Simulation summary

the study of a defect (r2SCAN+rVV10, against HSE06's band edges) predicts that hydrogen at an interstitial site in Be$_{4}$CdTe$_{5}$ in P2$_{1}$, no. 4 has a defect formation enthalpy at mid-gap E$_{F}$ under the growth conditions most favourable to the defect of 1.44 eV. DFT (r2SCAN) predicts that Ir$_{3}$CsO$_{6}$ in Cmcm, no. 63 has a V/N of 17.5 A^3/atom. RPA, on RPBE's structures gives AlPd$_{2}$Mg(110) in Fm$\bar{3}$m, no. 225 (sites: 1) a H adsorption energy (RPA) of -0.37 eV. DFT (r2SCAN) predicts that Zn$_{4}$B$_{6}$O$_{12}$S in I$\bar{4}$3m, no. 217 has a V/N of 9.6 A^3/atom. Experiment gives it a volume of 9.68 Å³/atom (140 K, diffraction). hybrid DFT (HSE06) predicts that rubidium auride (RbAu) in Cmcm, no. 63 has a calculated smallest direct gap of 0.34 eV and a calculated E$_{gap}$ with SO coupling of 0.31 eV. DFT (r2SCAN) gives Pb$_{2}$Ga$_{3}$Hf$_{10}$C$_{6}$ in P$\bar{6}$m2, no. 187 a formation energy per atom of -0.82 eV atom⁻¹. r2SCAN+rVV10 predicts that ordered Cd$_{0.8}$Zn$_{0.2}$O(112) in I4/m, no. 87 has a surface energy γ of 1.30 J/m². r2SCAN+U gives cobalt(III) oxide hydroxide (CoO(OH)) in Pnma, no. 62 a V/N of 7.1 A^3/atom. Experimentally, CoO(OH) (P63/mmc) has a volume of 7.77 Å³/atom (diffraction). DFT (r2SCAN) gives BiNi$_{2}$Ba$_{5}$ in I4/mcm, no. 140 a total magnetic moment per atom of 0.00 μ_B/atom. DFT (r2SCAN) gives ZnCuAgGeSe$_{4}$(101) in I$\bar{4}$, no. 82 a surface energy γ of 0.39 J/m². DFT (r2SCAN) predicts that Ga2Ti2O7 in P21/c has a density of 4.18 g/cm3, a signed distance to the hull of all other phases (positive above) of 97 meV per atom and a cohesive energy E$_{c}$ of 5.84 eV atom⁻¹. DFT (PBEsol) gives TaMg$_{2}$N$_{3}$ in P2$_{1}$/c, no. 14 a V/N of 10.3 A^3/atom. r2SCAN+U predicts that Ca$_{8}$Ni$_{15}$SiO$_{40}$ in Cm, no. 8 (remark: the magnetic order is undecided) has a total magnetic moment per atom of 0.00 μ_B/atom. GW (G₀W₀@r2SCAN) predicts that monoclinic As2Se3 in P21/c (start: r²SCAN) has a calculated electronic band gap of 2.17 eV. Experimentally, it has a band gap of 1.85 eV. HSE06+MBD-FI (on r2SCAN+rVV10's structures) predicts that zirconium chloride (ZrCl$_{4}$) in P2$_{1}$2$_{1}$2, no. 18 (scheme: MBD-FI, parts: layers) has an interlayer binding energy (HSE06+MBD-FI) of 9.4 meV Å⁻². DFT (r2SCAN) gives Li3Pd2H3 in P63/mmc a total magnetic moment per atom of 0.00 μ_B/atom.